Calculated properties

r²SCAN predicts that MnFeRu2Ga2 [P-3m1] has a V/N of 13.4 Å3/atom.

r²SCAN predicts that bismuth tetroxide [C2/c] has a V/N of 14.3 Å3/atom. In the lab, it shows a volume of 13.98 Å³/atom (diffraction).